DFT results

Task: estimate the SevenNet-l3i5+D3(BJ) (machine-learned potential) result for neutral arsenic on the phosphorus site (site 4 of 7) in ordered GaP0.875As0.125 (#1) (32-atom host supercell, chemical potentials taken from the elemental phases).
Answer: energy of formation 0.16 eV

Q: What does r2SCAN meta-GGA give for a (010) slab of Ba2PtPd (#11) (t_film = 6.9 Å)?
A: The valence band maximum below the vacuum level is 2.65 eV.

Q: What does r2SCAN meta-GGA give for ZrTa2Ir9 (#123)?
A: The D(E) averaged from about 0.4 eV below to about 0.4 eV above EF is 0.438 states/eV per atom.

Q: What does BEEF-vdW give for Cu2Sn3 (#194)?
A: The volume is 22.1 Å³ per atom.

Q: What does SCAN give for KNa2YBr6 (#146) (remark: doubtful)?
A: The harmonic average of the effective mass of holes over crystal directions is 7.151 m0.

Task: estimate the PET-MAD-S 1.6 (machine-learned potential) result for a (11-20) slab of Ru3RhPt2 (#156) (t_film = 6.8 Å).
Answer: surface energy γ 2.79 J/m^2

Q: What does PET-OMAD-S (machine-learned potential) give for a (010) slab of La6NSe3S2 (#12) (t_film = 12.3 Å)?
A: The surface energy γ is 0.73 J/m^2.

In the lab, CdSe (P63mc) shows a volume of 28.05 Å³/atom (diffraction).
Task: estimate the Stillinger-Weber (force field) result for CdSe (#59).
Answer: volume 32.4 Å³ per atom

Q: What does DFT-LDA give for scandium at the hafnium position in HfTaV2Ge2 (#99) (1 out of 4)?
A: The D(E) averaged from about 0.4 eV below to about 0.4 eV above EF is 0.492 states/eV per atom.

Q: What does PET-MAD-S 1.6 (machine-learned potential) give for ordered Hf0.5Zr0.5TiAs (#63)?
A: The bulk modulus B is 124 GPa.

Q: What does MACE-MPA-0 (machine-learned potential) give for Sr2LaSc3Sn2O12 (#146)?
A: The θD from the mean sound velocity is 488.4 K.

Q: What does DFT (PBEsol) give for Co3IrAl3Ga (#47)?
A: The volume is 11.9 Å³ per atom.

Task: estimate the WC result for a two-dimensional crystal of ZrSnSe4 (#12) (1L nanosheet) (remark: doubtful: it includes the strain energy of another functional's geometry).
Answer: formation energy from the elements -0.77 eV per atom

Q: What does r²SCAN+SOC give for a neutral vacant gold site in Y3AuAl3Si2 (#157) (54-atom host supercell, chemical potentials taken from the elemental phases) (remark: doubtful: it includes the strain energy of another functional's geometry)?
A: The energy of formation is 1.37 eV.

Task: estimate the PBEsol+D3 result for BaCaZnIn (#216).
Answer: D(E) averaged from about 0.2 eV below to about 0.2 eV above EF 0.770 states/eV per atom and ⟨vF⟩ 4.193 10⁵ m/s

Task: estimate the r2SCAN meta-GGA result for CoCu2Al4 (#8) (remark: without LO-TO splitting).
Answer: highest Γ-point phonon frequency 378 1/cm

Task: estimate the DFT-LDA result for Mg2Sn2GeO8 (#12).
Answer: conduction-band effective mass 0.29 m0

Task: estimate the PBEsol+U result for copper at the silicon position (site 1 of 2) in SiO2 (#15) (1 out of 12).
Answer: net spin magnetization integrated over the cell 2.999 μ_B and maximum local spin moment 1.027 μ_B

Task: estimate the PET-OMat-S (machine-learned potential) result for iron at the manganese position in Mn2Ni5Si (#55) (1 out of 8).
Answer: energy of substitution 0.34 eV

Task: estimate the DFT (PBEsol) result for Cr substituting for Ti (site 4 of 5) in Hf2ZrTi5N8 (R3m) (6.67% Cr).
Answer: length of lattice vector a 3.063 Å, c-axis length 59.77 Å, average distance from the dopant site to its 6 nearest neighbors 2.103 Å and relative change in mean atomic volume -0.348 %

Q: What does PET-OMat-S (machine-learned potential) give for ordered Zr0.75Ti1.25CdAu (#6)?
A: The volume is 19.3 Å³ per atom.

Q: What does rev-vdW-DF2 give for a neutral vacant silicon site (5-fold site) in Ca2Rh4AlSi3 (#115) (40-atom host supercell, chemical potentials taken from the elemental phases) (remark: doubtful: it includes the strain energy of another functional's geometry)?
A: The energy of formation is 3.14 eV.

Task: estimate the AM05 result for a neutral vacant scandium site (site 1 of 2) in ordered Sc0.625In0.375N (#47) (32-site supercell).
Answer: calculated largest energy gap near the Fermi level 0.884 eV and calculated HOMO-LUMO gap 0.000 eV

Q: What does PET-OMat-S (machine-learned potential) give for TiNb5Co8Ag2 (#10)?
A: The bulk modulus B is 174 GPa.

Q: What does r2SCAN meta-GGA give for hafnium at the zirconium position (site 1 of 2) in ordered Zr0.6Ti0.4N (#12) (1 out of 15)?
A: The length of lattice vector a is 5.467 Å, the length of lattice vector b is 15.73 Å, the c-axis length is 3.145 Å, the average distance from the dopant site to its 6 nearest neighbors is 2.221 Å and the relative change in mean atomic volume is -0.164 %.

Task: estimate the rev-vdW-DF2 result for ordered Al0.5In0.5B3N3P (#5).
Answer: volume 22.6 Å³ per atom

Q: What does HSE06 hybrid DFT give for a (001) slab of IrPt8 (#139) (t_film = 3.9 Å)?
A: The WF is 5.74 eV.

Task: estimate the HSE06 hybrid DFT result for Al substituting for Pt in L12 MnPt3 (Pm-3m) (1 in 24).
Answer: D(E) averaged from about 0.4 eV below to about 0.4 eV above EF 0.454 states/eV per atom, spin polarization P close to the Fermi level 5.88 % and maximum local spin moment 4.366 μ_B

Q: What does HSE06 hybrid DFT give for tantalum at the niobium position in Zr2Nb3Fe (#166) (1 out of 12)?
A: The D(E) averaged from about 0.4 eV below to about 0.4 eV above EF is 0.622 states/eV per atom.

Task: estimate the r²SCAN+D3(BJ) result for chlorine at the sulfur position (site 1 of 5) in Sn3PtS5Se3 (#6) (1 out of 10).
Answer: energy of substitution -0.18 eV

Q: What does PET-OMat-S+D3(BJ) (machine-learned potential) give for Zn2HgSe3 (P1) (remark: doubtful: the cell and its end members may not have kept one structure)?
A: The excess enthalpy over a mechanical mixture of P3221 HgSe and P3221 ZnSe is 29.51 meV/atom.

Task: estimate the r2SCAN meta-GGA result for a neutral H interstitial in Mn2RhSe4 (P1) (35-atom cell, from the pure elements).
Answer: energy of formation 0.75 eV